Q: What does PET-MAD-S 1.6 (machine-learned potential) give for Cs in Im-3m, #229?
A: The B_0 is 2 GPa.
Experiment gives it a bulk modulus of 1.63 GPa (298 K).

Task: estimate the r2SCAN+rVV10 result for B1 HfN.
Answer: cell volume per atom 11.4 Å³/atom
In experiments on HfN (Fm-3m), the volume is 11.53 Å³/atom (diffraction).

Q: What does DFT-PBEsol give for spinel Sn3N4 in Fd-3m?
A: The m_e* is 0.09 m0.

Q: What does DFT-PBEsol give for W3MoO12 in I4mm, #107 (at 6 GPa) (remark: doubtful)?
A: The m_e* is 0.22 m0.

Q: What does PET-OMAD-S (machine-learned potential) give for VWC2 in P-6m2?
A: The cell volume per atom is 11.2 Å³/atom.

Q: What does DFT (LDA) give for GaScAl2O6 in R3, #146 (-0.75% biaxial strain in the (0001) plane)?
A: The orientationally averaged effective hole mass (harmonic average) is 1.591 m0.

Q: What does DFT-PBEsol give for GeSi4C5 in R3m, #160?
A: The mass density is 3.823 g/cc, the average nearest-neighbor distance is 1.890 angstrom, the lattice constant a is 3.110 angstrom, the c lattice constant is 38.11 angstrom and the average Ge-site bond length (4 nearest neighbors) is 1.943 angstrom.

Task: estimate the DFT-PBEsol result for cristobalite-type BAsO4 in I-4, #82 (+3% biaxial strain in the (110) plane).
Answer: energy relative to the unstrained structure 7.007 meV/atom and half-trace of the in-plane stress tensor (compression negative) 3.508 GPa

Task: estimate the DFT (r2SCAN) result for PbSi7 in Pm, #6.
Answer: mass density 3.790 g/cc, average nearest-neighbor distance 2.385 angstrom, lattice constant a 6.544 angstrom, cell length b 3.938 angstrom, c lattice constant 6.866 angstrom and β (conventional cell) 90.05 degrees

Q: What does DFT-PBEsol give for PbHfO3 in P4mm (+0.8% uniaxial strain along [001])?
A: The calculated direct band gap is 2.645 eV.
As measured, unstrained PbHfO3 (perovskite, Pbam) has a band gap of 3.4 eV (optical measurement).

Task: estimate the DFT-PBEsol result for cubic SrTiO3 in Pm-3m (at 12 GPa).
Answer: cell volume per atom 11.1 Å³/atom
In experiments on SrTiO3 (Pm-3m) at ambient pressure, the volume is 11.91 Å³/atom (diffraction).

Task: estimate the PBE+D3(BJ) result for Al3P2As in Imm2, #44 (on the lattice of Ga3P2As).
Answer: calculated band-gap energy 1.42 eV

Task: estimate the PET-OMat-S (machine-learned potential) result for TaMoN2 in P-6 (+3% uniaxial strain along [11-20], other dimensions held).
Answer: energy relative to the unstrained structure 14.05 meV/atom and stress along the uniaxial loading direction (positive for tension) 12.85 GPa

Q: What does DFT-PBE give for Pb2ScTaO6 in P4/mmm (at 8 GPa) (remark: doubtful)?
A: The m_e* is 0.45 m0.

Q: What does RPBE give for a 2D sheet of Hf2S3Se (+3% uniaxial strain in its plane, at right angles to a shortest lattice vector)?
A: The ionization potential (IP) is 6.04 eV.

Q: What does rev-vdW-DF2 give for WMoSb2I2 in P-6m2, #187?
A: The formation energy is 0.29 eV atom⁻¹.

Task: estimate the revPBE result for InBSb2 in P3m1.
Answer: electronic DOS in a window of about ±0.2 eV centered on the Fermi energy 0.232 states/eV per atom and average band velocity magnitude at E_F 4.096 10⁵ m/s

Q: What does DFT-PBEsol give for TiCuPtAl in P4mm, #99?
A: The calculated band-gap energy is 0.00 eV.

Q: What does DFT (LDA) give for ScAlAs2 in P4/mmm, #123?
A: The cell volume per atom is 19.0 Å³/atom.

Task: estimate the GFN1-xTB (tight binding) result for Si2C3 in I-4m2, #119 (-2.4% uniaxial strain along [001]).
Answer: energy relative to the unstrained structure 5.639 meV/atom and stress along the uniaxial loading direction (positive for tension) -7.368 GPa

Task: estimate the DFT (r2SCAN) result for RbCu4Te3 in P4/mmm, #123 (+4.5% biaxial strain in the (001) plane, other dimensions held).
Answer: electronic DOS in a window of about ±0.2 eV centered on the Fermi energy 0.396 states/eV per atom, energy relative to the unstrained structure 18.42 meV/atom and half-trace of the in-plane stress tensor (compression negative) 2.487 GPa

Task: estimate the DFT (LDA) result for Cs3YBr6 in Fm-3m, #225 (at 6 GPa).
Answer: m_e* 0.63 m0

Task: estimate the DFT-PBE result for NiCo3Si8 in Cmmm, #65.
Answer: electronic DOS in a window of about ±0.4 eV centered on the Fermi energy 0.288 states/eV per atom

Q: What does DFT-PBE give for InGa5As3Sb3 in P3m1 (remark: doubtful: it includes the strain energy of another functional's geometry)?
A: The formation energy is -0.17 eV atom⁻¹.

Task: estimate the DFT-PBEsol result for B1 ZrN.
Answer: electronic DOS in a window of about ±0.2 eV centered on the Fermi energy 0.325 states/eV per atom, average band velocity magnitude at E_F 10.39 10⁵ m/s, arithmetic mean of the Voigt and Reuss shear moduli 163.5 GPa, modulus of elasticity (Hill average) 408.2 GPa, c11 590.2 GPa and c12 110.1 GPa
Experiment gives it a shear modulus of 153 GPa (rock salt, average shear modulus), a Young's modulus of 510 GPa (fcc), a C11 of 471 GPa (rock salt) and a C12 of 88 GPa (rock salt).

Task: estimate the SCAN result for TiMoAl2 in Amm2 (remark: doubtful: it includes the strain energy of another functional's geometry).
Answer: formation energy -0.29 eV atom⁻¹

Q: What does CHGNet 0.3.0 (machine-learned potential) give for CdMgSSe in P3m1, #156 (+0.5% uniaxial strain along [1-100])?
A: The cell volume per atom is 26.6 Å³/atom.

Task: estimate the DFT-PBE result for Zr2GeSiO8 in I-4, #82 (-2.4% uniaxial strain along [110]).
Answer: energy relative to the unstrained structure 5.741 meV/atom and stress along the uniaxial loading direction (positive for tension) -7.152 GPa

Task: estimate the DFT-PBEsol result for a 2D sheet of SnHgSe2.
Answer: calculated band-gap energy 0.00 eV

Q: What does DFT (LDA) give for Mo2S3Se in P3m1, #156 (+3% uniaxial strain along [1-100], other dimensions held) (remark: doubtful: it includes the strain energy of another functional's geometry)?
A: The energy relative to the unstrained structure is 18.00 meV/atom.

Q: What does PET-MAD-S 1.6 (machine-learned potential) give for Ti5WC3 in Cm, #8 (+1.12% shear strain between [010] and [100])?
A: The energy relative to the unstrained structure is 0.613 meV/atom and the τ_shear is 1.200 GPa.

Q: What does r2SCAN+D4 give for wurtzite InP in P6_3mc, #186 (+2% uniaxial strain along [0001], other dimensions held) (remark: without LO-TO splitting)?
A: The maximum zone-center phonon frequency (no LO-TO splitting) is 324 cm⁻¹.
Measurements on unstrained InP (zincblende, F-43m) find a highest zone-centre phonon of 308.2 cm⁻¹ (4.2 K, quoted from earlier work).